compound & symmetry & case & theory & remark & result & expt. \\
\hline
CoNi$_3$Ga$_4$Ge$_4$ & I-42m, tetragonal & -2.4% uniaxial strain parallel to [110] & DFT-HSE06 & - & average volume per atom 14.2 Å^3/atom & - \\
barium nickelate & P6$_3$mc, hexagonal & - & PBEsol+DMFT & - & largest lasting magnetic moment of any d shell in the paramagnetic regime 0.000 μB; max. instantaneous d moment 1.181 μB & - \\
monoclinic wolframite-type copper tungstate & P2/c, monoclinic & (010) biaxial strain, ε = +2% & DFT-PBEsol & not the ground state & average volume per atom 10.9 Å^3/atom & unstrained CuWO4 (P-1): volume 11.10 Å³/atom (diffraction) \\
ordered KLiSe$_{0.5}$Te$_{0.5}$ & P4mm, tetragonal & -2.4% uniaxial strain parallel to [110] & DFT-HSE06 & - & average volume per atom 26.8 Å^3/atom & - \\